Simulation summary

Task: estimate the DFT-PBEsol result for Ge₃N₈Zr₃ [#44].
Answer: B0 182 GPa

Q: What does DFT-HSE06 give for an isolated sheet of GaInNb₂S₄Se₄?
A: The calculated lowest direct band-gap energy E_dir is 0.684 eV.

Task: estimate the DFT (LDA) result for orthorhombic magnesium germanium nitride [#33].
Answer: calculated Eg 2.8 eV
Experimentally, MgGeN2 (Pna21) has a band gap of 4.28 eV (film, optical transmittance).

Q: What does DFT-PBE give for Al₄Cu₃Ni [#47] (uniaxial strain ε = +3.6% along [100])?
A: The calculated Eg is 0.0 eV.

Q: What does PET-OMat-S (machine-learned potential) give for ordered Hf₀.₂₅Ti₀.₇₅N [#65]?
A: The average volume per atom is 10 Å3/atom.

Q: What does DFT-PBEsol give for thortveitite-type indium pyrosilicate (-1% biaxial strain parallel to (001))?
A: The cell parameter a is 6.567 Å, the b-axis length is 8.572 Å, the c lattice constant is 4.776 Å, the density ρ is 5.027 g/cm³, the average nearest-neighbor distance is 1.721 Å and the minimum first-shell coordination distance d_min of In is 2.116 Å.
Experimentally, In2Si2O7 (C2/m) has a = 6.626, b = 8.604, c = 4.707 Å (single crystal, 300 K, single-crystal X-ray diffraction, on the paper's own axes). Experimentally, unstrained In2Si2O7 (C2/m) has a density of 5112 kg/m³.

Q: What does PET-OMat-S (machine-learned potential) give for ordered Si₂.₅Ge₀.₅C₂ [#160]?
A: The lowest q = 0 optical phonon frequency ν_opt (minus sign if imaginary) is 41.44 cm-1.

Task: estimate the DFT-PBE result for 6H-zinc monosulfide.
Answer: cell parameter a 3.845 Å, c lattice constant 18.86 Å, density ρ 4.019 g/cm³, average nearest-neighbor distance 2.355 Å, minimum first-shell coordination distance d_min of Zn 2.355 Å and maximum first-shell bond length around zinc 2.360 Å
Experimentally, ZnS (P63mc) has a = 3.82, c = 18.71 Å (6H) and a density of 4.099 g/cm³ (6H).

Q: What does DFT-HSE06 give for ScBa2TaO6 [Pmm2]?
A: The calculated lowest direct band-gap energy E_dir is 2.615 eV.
Measurements on ScBa2TaO6 (Fm-3m) find a band gap of 4.66 eV (powder, diffuse reflectance).

Task: estimate the GW (G0W0 from PBE) result for wurtzite boron monophosphide (+0.5% biaxial strain parallel to (0001)).
Answer: calculated Eg 1.8 eV
As measured, unstrained BP (adamantine, F-43m) has a band gap of 2.0 eV (300 K).

Q: What does DFT (LDA) give for HfAlB4 [Pmmm]?
A: The electronic density of states near the Fermi level (within about 0.2 eV) is 0.136 states/eV per atom.

Q: What does DFT-PBEsol give for ZrNb2PdSi4 [Pm]?
A: The average volume per atom is 15 Å3/atom.